DFT-r2SCAN run on Al₅CuMoNb (space group Pmm2) finished: ρ(300 K) = 34.8 μΩ-cm
DFT-r2SCAN run on CdZnBe₂S₄ (space group Pm) finished: static dielectric constant κ = 8.5
DFT-r2SCAN run on cubic double perovskite strontium aluminum niobate, +1.6% uniaxial strain along [110] finished: strain energy = 2.722 meV/atom, longitudinal stress in uniaxial tension (+) or compression (−) = 4.583 GPa
DFT-PBEsol run on NbTiGe₂Si₂ (space group F222) (remark: without LO-TO splitting) finished: highest Γ-point phonon frequency = 378 1/cm
DFT (LDA) run on MgSbTe₂Br (space group C2/m) finished: calculated E_g^dir = 1.106 eV
DFT-PBEsol run on Zn₃BeTe₄ (space group I4̄2m), -1% biaxial strain in the (001) plane finished: min. optical phonon freq. at Γ (imag. as negative) = 58.69 1/cm, mean electronic dielectric constant ε_∞ = 8.630, mean long-wavelength refractive index = 2.938, n_e − n_o = 0.008
rSCAN run on ZrGe (space group P63/mmc) finished: formation energy per atom = -0.85 eV atom⁻¹
DFT-PBEsol run on SrBa₂S₃ (space group P3̄m1) finished: C13 = 35.02 GPa, C33 = 76.79 GPa, C44 = 37.28 GPa, Hill-averaged Poisson ratio = 0.257, polycrystalline longitudinal sound velocity = 4.502 km/s, transverse sound velocity v_t of the polycrystalline aggregate = 2.576 km/s
DFT-HSE06 run on rutile tin(IV) oxide, -1.2% uniaxial strain along [100] finished: calculated bandgap energy = 2.89 eV; vs lab value: unstrained SnO2 (P42/mnm): optical gap = 3.63 eV (powder, diffuse reflectance)
SevenNet-0 (machine-learned potential) run on YLa₅O₉ (space group P31m) finished: C44 = 48.99 GPa, Hill-averaged Poisson ratio = 0.375, polycrystalline longitudinal sound velocity = 4.766 km/s, transverse sound velocity v_t of the polycrystalline aggregate = 2.130 km/s, Debye temperature from elastic constants = 282.8 K
DFT-PBEsol run on PdNi₂Ti₂ (space group C2/m) finished: polycrystalline longitudinal sound velocity = 5.369 km/s, transverse sound velocity v_t of the polycrystalline aggregate = 2.261 km/s, Debye temperature from elastic constants = 322.0 K
SOGGA run on ScNa₂O₆I (space group R3̄) (remark: without LO-TO splitting) finished: highest Γ-point phonon frequency = 802 1/cm
DFT-PBEsol run on Lu₃O₄Br (space group P4/mmm) finished: formation energy per atom = -3.20 eV atom⁻¹
SevenNet-l3i5 (machine-learned potential) run on KBSiS₄ (space group I4̄) finished: V/N = 22.5 A^3/atom
CHGNet 0.3.0+D3(BJ) (machine-learned potential) run on MgLa2TiO6 (space group C2/m), +2.4% uniaxial strain along [001], other dimensions held finished: strain energy = 5.504 meV/atom, longitudinal stress in uniaxial tension (+) or compression (−) = 6.001 GPa
DFT-HSE06 run on lithium gallium diselenide (space group P3m1) finished: m_e* = 0.15 m₀
HSE06+BSE run on rock-salt CaO (space group Fm-3m) finished: electron–hole binding energy of the lowest direct excitonic state = 0.488 eV, E_X (lowest bright state) = 5.198 eV, n(589 nm) with excitonic effects = 2.037; vs lab value: refractive index = 1.837 (at 600 nm)
DD-RSH-CAM run on Ga₂SiS (space group I4̄2d), -1% uniaxial strain along [100] finished: calculated E_g^dir = 2.251 eV
DFT-r2SCAN run on Al₃Ga₅P₈ (space group P3m1), on the lattice of Ga5Al3As8 finished: mean NN distance = 2.452 Å, mean bond length between the P site and its 4 nearest neighbours = 2.456 Å
PET-OMat-S (machine-learned potential) run on Zn₅S₂Te₃ (space group R3m) finished: bulk modulus = 49 GPa
DFT-PBEsol run on CoYSi₂ (space group Cmcm), on the lattice of LaCoSi2 finished: magnetic moment = 0.11 μ_B/atom
DFT-r2SCAN run on SrBaF₂ (space group R3̄m), +1.5% biaxial strain in the (0001) plane finished: density of electronic states g(E) within roughly 0.2 eV on either side of the Fermi level = 0.235 states/eV per atom, strain energy = 2.739 meV/atom, half-trace of the in-plane stress tensor (compression negative) = 1.017 GPa
PET-OMat-S (machine-learned potential) run on Nb6VZn (space group I4/mmm) finished: Voigt–Reuss–Hill shear modulus = 16.76 GPa, Hill-averaged Young's modulus = 48.54 GPa, C11 = 190.4 GPa, C12 = 142.5 GPa, C13 = 135.4 GPa, C33 = 193.4 GPa
DFT-PBEsol run on SrZnO2 (space group Pnma), at 12 GPa finished: min. optical phonon freq. at Γ (imag. as negative) = 56.48 1/cm
DFT-PBEsol run on SrCa3Ag (space group Pm-3m) finished: formation energy per atom = -0.07 eV atom⁻¹
DFT-r2SCAN run on Cd₄STe₃ (space group Amm2) finished: formation energy per atom = -0.60 eV atom⁻¹
PET-OMAD-S (machine-learned potential) run on WP (space group P-6m2) finished: formation energy per atom = -0.49 eV atom⁻¹
DFT-r2SCAN run on Ga₂CoRh₃ (space group P2/m) finished: magnetic moment = 0.49 μ_B/atom
DFT-HSE06 run on ZnMgSe₂ (space group R3̄m), +1% biaxial strain in the (0001) plane finished: calculated bandgap energy = 1.21 eV
rMS-RPBEl run on CuWHf₂ (space group P4/mmm) finished: formation energy per atom = -0.05 eV atom⁻¹
r²SCAN+rVV10 run on InAgSr (space group Imm2), -0.75% biaxial strain in the (001) plane finished: calculated bandgap energy = 0.00 eV
r²SCAN+D3(BJ) run on Ga₂TeS (space group P3̄m1), +6.75% shear strain between [1-100] and [0001] finished: mean NN distance = 2.459 Å, smallest first-neighbour distance of sulfur = 2.406 Å, maximum first-shell S–neighbour separation r_max = 2.412 Å